1. rhombohedral Bi2S2Se (R3m, rhombohedral): HSE06+D3(BJ) theoretical smallest direct gap 0.894 eV, hole mass (harmonic mean over directions) 0.270 m_e
2. monoclinic Au-Ni compound Au5Ni4 (C2/m, monoclinic), FM: r2SCAN meta-GGA (remark: doubtful) magnetic moment 0.18 μB per atom
3. Y2Cr2Si3 (C2/m): HSE06 hybrid DFT (remark: doubtful: it includes the strain energy of another functional's geometry) formation energy -0.01 eV per atom
4. SrP2PtO6 (R-3), on the lattice of SrB2PtO6: HSE06 hybrid DFT theoretical band gap 2.70 eV
5. rhombohedral MgGeN2 (R-3m, rhombohedral): DD-r2SCANH theoretical smallest direct gap 4.930 eV; vs experimental value: MgGeN2 (Pna21): band gap = 4.28 eV (film, optical transmittance)
6. Fe3Al5 (P4/mmm): GGA-PBEsol formation energy -0.36 eV per atom
7. rhombohedral Zn3HgS2Se2 (R3m, rhombohedral): DFT-LDA (remark: doubtful: it includes the strain energy of another functional's geometry) formation energy -0.54 eV per atom
8. tetragonal MnRu2As (manganese ruthenium arsenide) (P4/mmm, tetragonal), ↑↑↓: r2SCAN meta-GGA magnetic moment 0.28 μB per atom
9. orthorhombic Ti2CrCN2 (Fmm2, orthorhombic), at 8 GPa: r2SCAN meta-GGA volume 9.2 Å³ per atom
10. cubic HfS2 (hafnium sulfide) (Fd-3m, cubic): TASK theoretical smallest direct gap 1.399 eV
11. triclinic C13H16Ru (P-1, triclinic), at 8 GPa: PET-OMAD-S+D3(BJ) (machine-learned potential) (remark: without LO-TO splitting) highest zone-center phonon 3198 cm⁻¹
12. CrF6 (R-3), at 2 GPa: r2SCAN50 theoretical band gap 6.05 eV